Cu<sub>2</sub>SiTe<sub>3</sub> (No. 9) by QSGW with the vertex → fundamental gap from vertex-corrected quasiparticle self-consistent GW 0.99 eV, minimum direct band gap from QSGW with vertex corrections 1.07 eV
Ge4SeS3 (P-1) by QSGW with the vertex → fundamental gap from vertex-corrected quasiparticle self-consistent GW 1.96 eV, minimum direct band gap from QSGW with vertex corrections 1.96 eV
ordered CdSn<sub>0.5</sub>Si<sub>0.5</sub>P<sub>2</sub> (No. 82) by QSGW with the vertex → fundamental gap from vertex-corrected quasiparticle self-consistent GW 1.98 eV, minimum direct band gap from QSGW with vertex corrections 1.98 eV
herzenbergite (SnS) by QSGW with the vertex → fundamental gap from vertex-corrected quasiparticle self-consistent GW 1.32 eV, minimum direct band gap from QSGW with vertex corrections 1.53 eV; vs experimental value: band gap 1.1 eV (herzenbergite, indirect), smallest direct gap 1.39 eV (alpha-SnS, orthorhombic Pnma, single crystal, 27 K, spectroscopic ellipsometry)
MgTe (F-43m) by QSGW with the vertex → fundamental gap from vertex-corrected quasiparticle self-consistent GW 4.12 eV, minimum direct band gap from QSGW with vertex corrections 4.12 eV; vs experimental value: band gap 3.5 eV (quoted in the Experimental column of Table 1), band gap 3.6 eV
YBiO<sub>3</sub> (No. 161) by QSGW with the vertex → fundamental gap from vertex-corrected quasiparticle self-consistent GW 5.45 eV, minimum direct band gap from QSGW with vertex corrections 5.72 eV; vs experimental value: YBiO3 (defective fluorite-type cubic, Fm-3m): smallest direct gap 3.6 eV (film, spectroscopic ellipsometry and optical transmission)
ZnGaPS (No. 160) by QSGW with the vertex → fundamental gap from vertex-corrected quasiparticle self-consistent GW 3.10 eV, minimum direct band gap from QSGW with vertex corrections 3.15 eV
InB<sub>3</sub>O<sub>6</sub> (No. 5) by QSGW with the vertex → fundamental gap from vertex-corrected quasiparticle self-consistent GW 7.54 eV, minimum direct band gap from QSGW with vertex corrections 7.91 eV
α-Ga2O3 (R-3c) by QSGW with the vertex → fundamental gap from vertex-corrected quasiparticle self-consistent GW 6.16 eV, minimum direct band gap from QSGW with vertex corrections 6.43 eV; vs experimental value: band gap 5.1 eV (α, corundum), smallest direct gap 5.3 eV (α (corundum))
BZT (Ba<sub>3</sub>ZnTa<sub>2</sub>O<sub>9</sub>) by QSGW with the vertex → fundamental gap from vertex-corrected quasiparticle self-consistent GW 6.27 eV, minimum direct band gap from QSGW with vertex corrections 6.49 eV
InSiS3 (P-31m) by QSGW with the vertex → fundamental gap from vertex-corrected quasiparticle self-consistent GW 2.51 eV, minimum direct band gap from QSGW with vertex corrections 3.38 eV
CuBe2GaS4 (I-42m) by QSGW with the vertex → fundamental gap from vertex-corrected quasiparticle self-consistent GW 3.92 eV, minimum direct band gap from QSGW with vertex corrections 4.07 eV